In experiments on Mo5Si3 (I4/mcm), the volume is 14.17 Å³/atom (diffraction). We ran BEEF-vdW on tetragonal pentamolybdenum trisilicide and found that its volume is 14 Å³/atom.